DFT results

A sheet of Ga6Te5Se in Cm (1 layer) was studied in HSE06+D3 (remark: doubtful), where its ionization energy equals 5.46 eV. Within r2SCAN meta-GGA, the (11-20) surface plane of silver(I) chloride (AgCl) in R3m (6.3 Å thick film) is found to have an ionization energy of 6.78 eV. As measured, AgCl (Fm-3m) has an ionisation energy of 7.55 eV (UPS). Within HSE06 hybrid DFT, the NiBiO4 (110) surface in I41md (7.1 Å thick film) is found to have an ionization energy of 7.85 eV. the Y2Sc2AlN5 (100) surface in C2/m (14.1 Å thick film) was studied in HSE06 hybrid DFT, where its ionization energy equals 2.95 eV. the PbVO3Cl (001) surface in Pnma (7.1 Å thick film) was studied in HSE06 hybrid DFT, where its ionization energy equals 8.19 eV. the KTlCl2 (110) surface in Fm-3m (5.3 Å thick film) was studied in DFT-LDA, where its ionization energy equals 5.98 eV. the SnHg3Se4 (110) surface in Pmn21 (11.4 Å thick film) was studied in HISS+SOC, where its ionization energy equals 5.22 eV. Within r2SCAN meta-GGA, the Al5P3Sb2 (100) surface in Imm2 (6.1 Å thick film) is found to have an ionization energy of 5.39 eV. A two-dimensional crystal of ZrSnS4 in Pmc21 (2-layer) was studied in LAK, where its ionization energy equals 7.05 eV. the RaAs2O6 (10-11) surface in P-31m (10.4 Å thick film) was studied in rMS-RPBEl, where its ionization energy equals 6.45 eV. Within r2SCAN meta-GGA, the (100) surface of Pb5S4Se in I4/m (9.4 Å film) is found to have an ionization energy of 4.71 eV. Within HSE06 hybrid DFT, the (110) surface plane of cesium lead triiodide (CsPbI3) in Cmcm (9.0 Å thick film) is found to have an ionization energy of 6.09 eV. In the lab, CsPbI3 (orthorhombic perovskite, Pnma) shows an ionisation energy of 6.25 eV (film, UPS with fitted band onset). Within HSE06 hybrid DFT, the BeAg2SnTe4 (100) surface in I-42m (12.1 Å thick film) is found to have an ionization energy of 5.38 eV. Within HSE12s, a sheet of Hf3S2Se2Te2 in C2 (1 layer) is found to have an ionization energy of 5.89 eV. A sheet of AuI in C2/m (1 layer) was studied in rVV10, where its ionization energy equals 5.03 eV. Within r2SCAN+D3(BJ)-ATM, the AlSnO3 (10-10) surface in P-31m (8.6 Å thick film) is found to have an ionization energy of 7.36 eV. Within HSE06 hybrid DFT, the (010) surface of KGeF2Cl in P21/m (8.8 Å film) is found to have an ionization energy of 6.72 eV. Within GAM, In_{Zn} in a sheet of SnZnS2 (1 of 8 replaced) (remark: doubtful) is found to have an ionization energy of 4.84 eV. A film with its surfaces parallel to the (001) planes of caesium borohydride (CsBH4) (~14 Å thick, indexed on the ordered crystal's axes, outermost H replaced by F) was studied in r2SCAN meta-GGA, where its ionization energy equals 6.57 eV. Within rSCAN, the corundum-type gallium(III) oxide (0001) surface (6.7 Å thick film) is found to have an ionization energy of 7.32 eV. the Fr2SnI4 (100) surface in I4/mmm (9.2 Å thick film) was studied in r2SCAN meta-GGA, where its ionization energy equals 4.80 eV. the Cd3Zn2SeTe4 (100) surface in I-4m2 (6.6 Å thick film) was studied in DFT-LDA, where its ionization energy equals 5.39 eV. the LaAuS2 (001) surface in Pmma (11.5 Å thick film) was studied in r2SCAN meta-GGA, where its ionization energy equals 4.58 eV. Within r2SCAN meta-GGA, the CsAgTeS3 (001) surface in P21/c (8.2 Å thick film) is found to have an ionization energy of 5.21 eV. The (100) surface plane of barium zincate (BaZnO2) in Pnma (11.9 Å thick film) was studied in r2SCAN+SOC, where its ionization energy equals 3.14 eV. Within r2SCAN meta-GGA, the LiRhS2 (10-10) surface in P-3m1 (12.4 Å thick film) is found to have an ionization energy of 5.58 eV. Within BLYP+D3(BJ), the (100) surface of RbCa2Cl5 in Immm (10.5 Å film) is found to have an ionization energy of 5.78 eV. Within HSE06 hybrid DFT, the CaSb (11-20) surface in R3m (9.7 Å thick film) is found to have an ionization energy of 4.04 eV. Within DFT (PBEsol), a two-dimensional crystal of Hf3Zr2S2Se8 is found to have an ionization energy of 5.58 eV. A sheet of CdSn7O8 in Pmm2 (2 layers) was studied in HSE06 hybrid DFT (remark: doubtful), where its ionization energy equals 5.00 eV. Within r2SCAN+rVV10, the (11-20) surface of NaGeBiTe3 in P3m1 (10.8 Å film) is found to have an ionization energy of 4.86 eV. Within TM, the RbAu2PSe4 (010) surface in I222 (12.0 Å thick film) is found to have an ionization energy of 5.31 eV.